Calculated properties

GGA-PBEsol predicts that O3-NaRhO2 (space group R-3m) (+0.75% biaxial strain in the (0001) plane) has an a of 3.145 angstrom, a c of 15.13 angstrom, a D_calc of 6.069 g/cm3, a mean NN distance of 2.144 angstrom, a distance from sodium to the closest atom in its first coordination shell of 2.380 angstrom and a d_max from Na to its first coordination shell of 2.380 angstrom. Experimentally, unstrained NaRhO2 (R-3m) has a = 3.097, c = 15.527 Å (diffraction). GGA-PBE predicts that PbSrSn2O6 (space group P4mm) has an a of 4.116 angstrom, a c of 8.291 angstrom, a D_calc of 7.427 g/cm3 and a mean NN distance of 2.180 angstrom. GGA-PBE gives Hg3Zn5Se8 (space group Pm) (-1% biaxial strain in the (001) plane) a mean atomic volume of 26 A^3/atom. GGA-PBEsol predicts that YAlAs2 (space group P4/mmm) (fixed ScAlAs2 cell) has a mean carrier speed at the Fermi energy of 6.688 10⁵ m/s, a G_VRH of 47.28 GPa, a modulus of elasticity (Hill average) of 125.7 GPa, a C11 of 213.8 GPa, a C12 of 124.7 GPa and a C13 of 42.79 GPa. GW (G0W0 from PBE) predicts that ZrSiC2 (space group P6_3mc) (ε_biax = -2% in the (0001) plane) has a calculated band-gap energy of 1.0 eV. PET-OMAD-S (machine-learned potential) gives Hg2ZnS2Se (space group P3m1) a heat of formation of -0.3 eV atom⁻¹. PET-OMAD-S (machine-learned potential) gives ordered GaP0.4As0.4Sb0.2 (space group I-4m2) (ε_biax = +3.6% in the (001) plane) a mean atomic volume of 23 A^3/atom. LDA predicts that a freestanding sheet of arsenic selenide (As2Se3) (uniaxial Δa/a0 = -1.6%, with a the shortest lattice vector) has an EA of 4.1 eV. PBE+D3(BJ) gives Si2GeO6 (space group C222) (+1% biaxial strain in the (010) plane) an electron effective mass of 0.55 m_0. MACE-MPA-0 (machine-learned potential) predicts that ordered PbS0.5Se0.5 (space group R-3m) (+3% shear deformation between [1-100] and [0001]) (remark: without LO-TO splitting) has a highest phonon wavenumber at q = 0 (without LO–TO splitting) of 184 cm^-1. LDA gives Ce2GaScO6 (space group P4/mmm) (at 10 gigapascals) an a of 3.857 angstrom, a c of 7.599 angstrom, a D_calc of 7.212 g/cm3, a mean NN distance of 2.049 angstrom and an average Ce-site bond length (12 nearest neighbors) of 2.714 angstrom. GGA-PBE predicts that Sc3Mn3B (space group Fd-3m) has a heat of formation of 0.0 eV atom⁻¹. GFN1-xTB (tight binding) gives ordered CuI0.25Cl0.75 (space group P-43m) (ε_biax = -2% in the (111) plane) an electron effective mass of 0.33 m_0. SCAN gives K2ZrMoO6 (space group P4/mmm) an electronic DOS in a window of about ±0.2 eV centered on the Fermi energy of 0.105 states/eV per atom. GGA-PBEsol gives NaSb (space group P63/mmc) a mean atomic volume of 36 A^3/atom. In the lab, NaSb (P21/c) shows a volume of 29.80 Å³/atom (diffraction). GGA-PBEsol predicts that Sr2ZrRuO6 (space group I4/m) (biaxially strained by +2% in the (001) plane, cell otherwise fixed) has a mean NN distance of 2.133 angstrom, a distance from oxygen to the closest atom in its first coordination shell of 1.974 angstrom and a d_max from O to its first coordination shell of 2.097 angstrom. rev-vdW-DF2 gives ordered Sn0.75Ge0.25Se2 (space group P2/m) a heat of formation of -0.3 eV atom⁻¹. Vashishta (force field) predicts that 2H-silicon carbide (at 10 gigapascals) has a H − HZB of 8.76 meV atom⁻¹. rigid-ion Morse (force field) predicts that BaSrZr2O6 (space group Pmm2) (remark: doubtful; without LO-TO splitting) has a highest phonon wavenumber at q = 0 (without LO–TO splitting) of 871 cm^-1. r²SCAN predicts that Na4FeO3 (space group Cc) (+2% uniaxial strain along [001], other dimensions held) has a magnetic moment per atom of 0.5 μB per atom. PET-OMat-S (machine-learned potential) predicts that TiSiO4 (space group Cmmm) (-1.5% biaxial strain in the (010) plane) has a lowest zone-centre optic mode frequency (negative when imaginary) of 146.4 cm^-1. r²SCAN predicts that Ta2Nb4CN2 (space group C2) (ε_[001] = -1%, uniaxial) has a d_max from Nb to its first coordination shell of 2.175 angstrom and a mean ε_trans of 0.284 %. WC predicts that BiSbAs2O10 (space group P-1) (+1% biaxial strain in the (100) plane) has a mean atomic volume of 14 A^3/atom. PBE0@PBE predicts that xenotime-type lutetium orthophosphate (at 10 gigapascals) has a calculated band-gap energy of 9.3 eV. In experiments on LuPO4 (I41/amd) at ambient pressure, the band gap is 8.3 eV.